r²SCAN run on Na2Ag5F8 (C2/m) finished: mean atomic volume = 14.7 Å^3/atom
PBEsol run on aluminum orthophosphate (C2) finished: mean atomic volume = 17.5 Å^3/atom [experiment: AlPO4 (P3121): volume 12.86 Å³/atom (diffraction)]
r²SCAN+rVV10 run on delafossite LuAgO2 (R-3m) finished: mean atomic volume = 15.4 Å^3/atom
r²SCAN run on Be2Co3Si (Fd-3m) finished: mean atomic volume = 9.9 Å^3/atom
r²SCAN+rVV10 run on NbTa3S2 (P4mm) finished: mean atomic volume = 16.9 Å^3/atom
r²SCAN run on R-niobia (C2/m) finished: mean atomic volume = 14.0 Å^3/atom [experiment: volume 14.64 Å³/atom (diffraction)]
PBEsol run on Cu2Sr2O5 (P2/m) finished: mean atomic volume = 12.1 Å^3/atom
r²SCANh run on BeCd3S4 (Pm) finished: mean atomic volume = 22.1 Å^3/atom
HSE06+D3 run on AuRbCO3 (Cmmm) finished: mean atomic volume = 15.9 Å^3/atom
r²SCAN run on Mo2S3 (P21/m) finished: mean atomic volume = 16.7 Å^3/atom [experiment: volume 16.48 Å³/atom (diffraction)]
r²SCAN run on PtCs4CN2 (Cm) finished: mean atomic volume = 31.7 Å^3/atom
r²SCAN+rVV10 run on Pb7Br3Cl11 (Pm) finished: mean atomic volume = 27.4 Å^3/atom
r²SCAN+rVV10 run on Hg3AsTe4Cl (P63mc) finished: mean atomic volume = 31.5 Å^3/atom
r²SCAN run on Hg2LiO2 (C2/m) finished: mean atomic volume = 17.2 Å^3/atom
r²SCAN run on AgCsF3 (Pm-3m) finished: mean atomic volume = 17.3 Å^3/atom [experiment: AgCsF3 (I4/mcm): volume 17.94 Å³/atom (diffraction)]
r²SCAN+rVV10 run on HfCuKTe2S (Cmcm) finished: mean atomic volume = 25.5 Å^3/atom
r²SCAN+U run on NaMgMnP2O8 (Cm) finished: mean atomic volume = 11.1 Å^3/atom
r²SCAN run on VOF (P21/c) finished: mean atomic volume = 10.1 Å^3/atom
r²SCAN+U run on manganese orthoborate (R32) finished: mean atomic volume = 10.4 Å^3/atom [experiment: Mn3(BO3)2 (Pnnm): volume 10.44 Å³/atom (diffraction)]
r²SCAN+U run on CoSrO2 (Pnma) finished: mean atomic volume = 13.7 Å^3/atom
r²SCAN+U run on olivine-type lithium cobalt arsenate finished: mean atomic volume = 10.9 Å^3/atom
r²SCAN run on Ba3LiN (P63/mmc) finished: mean atomic volume = 41.0 Å^3/atom
HSEsol run on MgTe2O5 (P42/nbc) finished: mean atomic volume = 14.4 Å^3/atom [experiment: MgTe2O5 (Pbcn): volume 14.44 Å³/atom (295 K, diffraction)]
r²SCAN+rVV10 run on TlCa2Sr (I-4) finished: mean atomic volume = 37.5 Å^3/atom
r²SCAN run on MgPb2F6 (P-31m) finished: mean atomic volume = 15.7 Å^3/atom
r²SCAN+U run on NiVO3 (P-1) finished: mean atomic volume = 9.8 Å^3/atom
r²SCAN+D4 run on CuBr2 (C2/m) finished: mean atomic volume = 25.5 Å^3/atom [experiment: volume 25.58 Å³/atom (293 K, diffraction)]
r²SCAN+rVV10 run on Sn2Bi2Ge5Te10 (R3m) finished: mean atomic volume = 29.6 Å^3/atom
r²SCAN run on Ga4Mo (Im-3m) finished: mean atomic volume = 19.9 Å^3/atom
r²SCAN+rVV10 run on strontium sulphite (R3m) finished: mean atomic volume = 14.7 Å^3/atom
PBE run on orthorhombic praseodymium cobalt oxide finished: mean atomic volume = 11.2 Å^3/atom [experiment: volume 10.89 Å³/atom (diffraction)]
PBE run on Be2Ru (P-62m) finished: mean atomic volume = 10.6 Å^3/atom